Computed values

DFT (r2SCAN) gives Fe5Co (P-1) a longitudinal acoustic velocity (polycrystalline average) of 6.121 km/s, a transverse acoustic velocity v_T in polycrystalline form of 3.294 km/s and a θ_D from elastic constants of 484.4 K. HSE12s predicts that a sheet of Sn2InSbSe5 (Cmc21) (1 layer) has an ionisation energy of 5.32 eV. SCAN predicts that a neutral Sn-on-Ge antisite in Sn2GeSi5 (Cmm2) (32-atom cell, from the pure elements) (remark: doubtful: it includes the strain energy of another functional's geometry) has a ΔE_f of 0.38 eV. hybrid DFT (HSE06) gives HfNb11 (Cmmm) (remark: doubtful: it includes the strain energy of another functional's geometry) an enthalpy of formation of 0.03 eV atom⁻¹. DFT (r2SCAN) gives a (11-20) film of SrAlSiH (about 8 Å thick) an ionisation energy of 4.14 eV. evGW@r²SCAN predicts that chalcopyrite MgGeAs2 has a computed largest energy gap near the Fermi level of 1.458 eV and a computed highest occupied to lowest unoccupied eigenvalue gap of 1.458 eV. DFT (PBEsol) predicts that ScRuCo2C (P4/mmm) has a second-order elastic constant C13 of 125.7 GPa, a second-order elastic constant C33 of 522.9 GPa, a second-order elastic constant C44 of 107.0 GPa, a maximum atom-resolved spin moment of 0.510 μ_B, a ν_VRH of 0.276 and a longitudinal acoustic velocity (polycrystalline average) of 7.153 km/s. DFT (r2SCAN) gives yttrium replacing lanthanum (YLa) in LaIr2Al3 (P6/mmm) (sublattice concentration 1/6) a mean density of states in a window of roughly ±0.4 eV centred on E_F of 0.507 states/eV per atom. DFT (r2SCAN) predicts that Ga3Al3Sb2PAs3(010) surface (Cm) (12.3 Å thick) has a computed bandgap of 1.11 eV. MS1 gives Zn4STe3 (Amm2) a computed largest energy gap near the Fermi level of 0.786 eV and a computed highest occupied to lowest unoccupied eigenvalue gap of 0.786 eV. hybrid DFT (HSE06) gives tin replacing gallium (SnGa) in ordered Sc0.75Ga0.25N (C2/m) (sublattice concentration 1/4) a ΔE_sub of 1.55 eV. hybrid DFT (HSE06) predicts that Zr3AlN(110) surface (Cmcm) (9.6 Å thick) has a mean density of states in a window of roughly ±0.2 eV centred on E_F of 0.566 states/eV per atom. TM predicts that Nb2FePd (P4/mmm) has a mean density of states in a window of roughly ±0.2 eV centred on E_F of 0.850 states/eV per atom and an average Fermi velocity of 3.518 10⁵ m/s. DFT (PBEsol) predicts that Pt4Pd3Al (Fmmm) has a mean density of states in a window of roughly ±0.4 eV centred on E_F of 0.966 states/eV per atom. MS-B86bl predicts that a (001) film of BaSnCuSe3 (about 9 Å thick (on the ordered crystal's own axes)) has a mean density of states in a window of roughly ±0.2 eV centred on E_F of 0.580 states/eV per atom. DFT (PBEsol) gives platinum replacing niobium (PtNb) in Sr2AlNbO6 (Fm-3m) (sublattice concentration 1/4) a ΔE_sub of 9.33 eV. MS0 gives Sc2SbTe(11-20) surface (R3m) (6.0 Å thick) an electron work function of 3.78 eV. SG4 predicts that scandium replacing yttrium (ScY) (15-fold site) in Y5As3 (P63/mcm) (sublattice concentration 1/20) (remark: doubtful: it includes the strain energy of another functional's geometry) has a ΔE_sub of 0.29 eV. DFT (r2SCAN) predicts that Ba2SrNBi (P2/m) has a lattice constant a of 5.286 Å, a cell parameter along the b axis of 5.531 Å and a unit-cell parameter c of 5.528 Å. r²SCAN+D3(BJ)-ATM gives Cd substituting for In (site 2 of 3) in ZnIn3AsSe4 (P1) (1 in 12) a computed largest energy gap near the Fermi level of 1.250 eV and a computed highest occupied to lowest unoccupied eigenvalue gap of 0.000 eV. PET-MAD-S 1.6 (machine-learned potential) predicts that cesium replacing rubidium (CsRb) in RbH3O2 (Cmc21) (sublattice concentration 1/6) has a ΔE_sub of 0.07 eV. r²SCAN+rVV10 predicts that the (010) surface of La2NiTiO6 (P21/c) (11.1 Å film) has a surface energy of 1.50 J m-2. HISS gives BeAg2I4(101) surface (I-42m) (16.7 Å thick) an ionisation energy of 7.11 eV. DFT (PBEsol) predicts that platinum replacing palladium (PtPd) (site 1 of 7) in Mo3Pd13 (Amm2) (sublattice concentration 1/26) has a ΔE_sub of -0.21 eV. HSE12 predicts that RbKZn2P2(11-20) surface (P-3m1) (10.1 Å thick) has an ionisation energy of 4.26 eV. r²SCAN+rVV10 predicts that a neutral Pt interstitial in La2VPt3Si4 (P-4m2) (30-atom cell, from the pure elements) (remark: doubtful: it includes the strain energy of another functional's geometry) has a ΔE_f of 1.78 eV. PBEsol+SOC gives a neutral missing indium atom (VIn) (site 1 of 2) in RbScIn2Cl6 (R3) (supercell of 30 atoms) a total spin moment m_s of the cell of 1.001 μ_B, a maximum atom-resolved spin moment of 0.368 μ_B and a magnitude of the largest atomic orbital magnetic moment of 0.001 μ_B. DFT (r2SCAN) gives a neutral missing silicon atom (VSi) (site 4 of 4) in Ge7Si4C3 (R3m) (supercell of 42 atoms) a mean radial displacement of the defect's first coordination shell (positive outward) of -0.250 Å and a largest displacement of a host atom of 0.269 Å. PET-OMat-S (machine-learned potential) gives Be2ZnHgS4 (Pm) an enthalpy of formation of -0.72 eV atom⁻¹. When VPt3 (Pm-3m) is measured, the saturation moment per atom is 0.025 μB (4.2 K, high-field magnetization to 150 kOe). WC predicts that VPt3 (Pm-3m) has a total magnetic moment per atom of 0.32 Bohr magnetons per atom. hybrid DFT (HSE06) gives MgV5Ru6(001) surface (Immm) (12.6 Å thick) a computed bandgap of 0.00 eV. DFT (r2SCAN) predicts that vanadium replacing cadmium (site 2 of 2) in MgCd2Hg2Te5 (Cm) (sublattice concentration 1/6) has a total spin moment m_s of the cell of 3 μ_B and a maximum atom-resolved spin moment of 2.642 μ_B.